Simulation summary

Crystal & Space group & Theory & Result & measured \\
\hline
Ba₂PoO₄ & I4/mmm, #139 & a calculation of effective masses (r2SCAN on HSE06's structure, without spin-orbit coupling) & mean hole mass in r2SCAN 0.13 mₑ; density-of-states mass of the electrons 0.32 mₑ; electron mass in the lightest direction 0.11 mₑ; electron mass in the heaviest direction 0.55 mₑ; electrons' distance to the next band at their edge 0.70 eV; density-of-states mass of the holes 0.66 mₑ & - \\
NaTaO₂ & P6₃/mmc, #194 & a calculation of effective masses (r2SCAN on HSE06's structure, without spin-orbit coupling) & mean hole mass in r2SCAN 0.70 mₑ; density-of-states mass of the electrons 4.05 mₑ; electron mass in the lightest direction 0.76 mₑ; electron mass in the heaviest direction 1.94 mₑ; electrons' distance to the next band at their edge 0.55 eV; density-of-states mass of the holes 0.70 mₑ & - \\
CaGaSiN₃ & Cc, #9 & a calculation of effective masses (r2SCAN on HSE06's structure, without spin-orbit coupling) & mean hole mass in r2SCAN 2.79 mₑ; density-of-states mass of the electrons 1.00 mₑ; electron mass in the lightest direction 0.69 mₑ; electron mass in the heaviest direction 1.80 mₑ; electrons' distance to the next band at their edge 0.13 eV; density-of-states mass of the holes 4.78 mₑ & - \\
SnAs₂O₆ & P-31m, #162 & a calculation of effective masses (r2SCAN on HSE06's structure, without spin-orbit coupling) & mean hole mass in r2SCAN 0.59 mₑ; density-of-states mass of the electrons 0.34 mₑ; electron mass in the lightest direction 0.31 mₑ; electron mass in the heaviest direction 0.38 mₑ; electrons' distance to the next band at their edge 2.25 eV; density-of-states mass of the holes 0.99 mₑ & - \\
K₂Pb₂Ge₂O₇ & P-3, #147 & a calculation of effective masses (r2SCAN on HSE06's structure, without spin-orbit coupling) & mean hole mass in r2SCAN 3.66 mₑ; density-of-states mass of the electrons 0.99 mₑ; electron mass in the lightest direction 0.49 mₑ; electron mass in the heaviest direction 1.10 mₑ; electrons' distance to the next band at their edge 1.96 eV; density-of-states mass of the holes 6.12 mₑ & - \\
cubic double perovskite Pb₂MgWO₆ & - & a calculation of effective masses (r2SCAN on HSE06's structure, without spin-orbit coupling) & mean hole mass in r2SCAN 0.53 mₑ; density-of-states mass of the electrons 2.63 mₑ; electron mass in the lightest direction 1.23 mₑ; electron mass in the heaviest direction 1.23 mₑ; electrons' distance to the next band at their edge 0.00 eV; density-of-states mass of the holes 1.21 mₑ & - \\
K₂HgO₂ & I4/mmm, #139 & a calculation of effective masses (r2SCAN on HSE06's structure, without spin-orbit coupling) & mean hole mass in r2SCAN 4.91 mₑ; density-of-states mass of the electrons 3.61 mₑ; electron mass in the lightest direction 0.71 mₑ; electron mass in the heaviest direction 13.77 mₑ; electrons' distance to the next band at their edge 1.95 eV; density-of-states mass of the holes 8.89 mₑ & - \\
pyrite-type CdS₂ & - & a calculation of effective masses (r2SCAN on HSE06's structure, without spin-orbit coupling) & mean hole mass in r2SCAN 0.58 mₑ; density-of-states mass of the electrons 2.36 mₑ; electron mass in the lightest direction 0.64 mₑ; electron mass in the heaviest direction 0.64 mₑ; electrons' distance to the next band at their edge 0.87 eV; density-of-states mass of the holes 1.50 mₑ & - \\
chalcopyrite CuGaS2 & I-42d & a calculation of effective masses (r2SCAN on HSE06's structure, without spin-orbit coupling) & mean hole mass in r2SCAN 0.98 mₑ; density-of-states mass of the electrons 0.18 mₑ; electron mass in the lightest direction 0.18 mₑ; electron mass in the heaviest direction 0.19 mₑ; electrons' distance to the next band at their edge 1.18 eV; density-of-states mass of the holes 1.01 mₑ & hole mass 0.69 m_e (single crystal, Hall-effect analysis), electron mass 0.13 m_e (phase-shift-difference) \\
TlLaO₂ & R-3m, #166 & a calculation of effective masses (r2SCAN on HSE06's structure, without spin-orbit coupling) & mean hole mass in r2SCAN 0.77 mₑ; density-of-states mass of the electrons 2.12 mₑ; electron mass in the lightest direction 0.48 mₑ; electron mass in the heaviest direction 3.15 mₑ; electrons' distance to the next band at their edge 2.55 eV; density-of-states mass of the holes 1.76 mₑ & - \\
SnGeO₃ & R-3, #148 & DFT (r2SCAN) & mean hole mass in r2SCAN 0.60 mₑ; density-of-states mass of the electrons 3.60 mₑ; electron mass in the lightest direction 0.74 mₑ; electron mass in the heaviest direction 3.00 mₑ; electrons' distance to the next band at their edge 1.22 eV; density-of-states mass of the holes 0.62 mₑ & - \\
NaSbO₂ & C2/c, #15 & a calculation of effective masses (r2SCAN on HSE06's structure, without spin-orbit coupling) & mean hole mass in r2SCAN 1.49 mₑ; density-of-states mass of the electrons 0.53 mₑ; electron mass in the lightest direction 0.42 mₑ; electron mass in the heaviest direction 0.73 mₑ; electrons' distance to the next band at their edge 1.50 eV; density-of-states mass of the holes 2.50 mₑ & - \\
NaBa₃SbO₆ & R-3c, #167 & a calculation of effective masses (r2SCAN on HSE06's structure, without spin-orbit coupling) & mean hole mass in r2SCAN 3.31 mₑ; density-of-states mass of the electrons 0.45 mₑ; electron mass in the lightest direction 0.37 mₑ; electron mass in the heaviest direction 0.52 mₑ; electrons' distance to the next band at their edge 0.72 eV; density-of-states mass of the holes 6.05 mₑ & - \\
cubic CdO₂ & - & a calculation of effective masses (r2SCAN on HSE06's structure, without spin-orbit coupling) & mean hole mass in r2SCAN 1.24 mₑ; density-of-states mass of the electrons 8.71 mₑ; electron mass in the lightest direction 2.83 mₑ; electron mass in the heaviest direction 2.83 mₑ; electrons' distance to the next band at their edge 1.99 eV; density-of-states mass of the holes 2.60 mₑ & - \\
Na₂O₂ & P-62m, #189 & a calculation of effective masses (r2SCAN on HSE06's structure, without spin-orbit coupling) & mean hole mass in r2SCAN 3.58 mₑ; density-of-states mass of the electrons 0.80 mₑ; electron mass in the lightest direction 0.46 mₑ; electron mass in the heaviest direction 1.09 mₑ; electrons' distance to the next band at their edge 0.65 eV; density-of-states mass of the holes 5.88 mₑ & - \\
Bi₂WO₆ & Fmm2, #42 & a calculation of effective masses (r2SCAN on HSE06's structure, without spin-orbit coupling) & mean hole mass in r2SCAN 2.50 mₑ; density-of-states mass of the electrons 4.17 mₑ; electron mass in the lightest direction 0.70 mₑ; electrons' distance to the next band at their edge 0.87 eV; density-of-states mass of the holes 6.72 mₑ; hole mass in the lightest direction 1.53 mₑ & - \\
TlY₂GaS₄ & R-3m, #166 & a calculation of effective masses (r2SCAN on HSE06's structure, without spin-orbit coupling) & mean hole mass in r2SCAN 0.37 mₑ; density-of-states mass of the electrons 2.91 mₑ; electron mass in the lightest direction 1.03 mₑ; electron mass in the heaviest direction 3.01 mₑ; electrons' distance to the next band at their edge 0.12 eV; density-of-states mass of the holes 0.39 mₑ & - \\
NaGeN & P63mc & a calculation of effective masses (r2SCAN on HSE06's structure, without spin-orbit coupling) & mean hole mass in r2SCAN 1.18 mₑ; density-of-states mass of the electrons 0.27 mₑ; electron mass in the lightest direction 0.22 mₑ; electron mass in the heaviest direction 0.32 mₑ; electrons' distance to the next band at their edge 1.64 eV; density-of-states mass of the holes 6.30 mₑ & - \\
HgNbO₃ & C2/m, #12 & a calculation of effective masses (r2SCAN on HSE06's structure, without spin-orbit coupling) & mean hole mass in r2SCAN 0.87 mₑ; density-of-states mass of the electrons 1.31 mₑ; electron mass in the lightest direction 0.21 mₑ; electron mass in the heaviest direction 4.03 mₑ; electrons' distance to the next band at their edge 0.89 eV; density-of-states mass of the holes 1.72 mₑ & - \\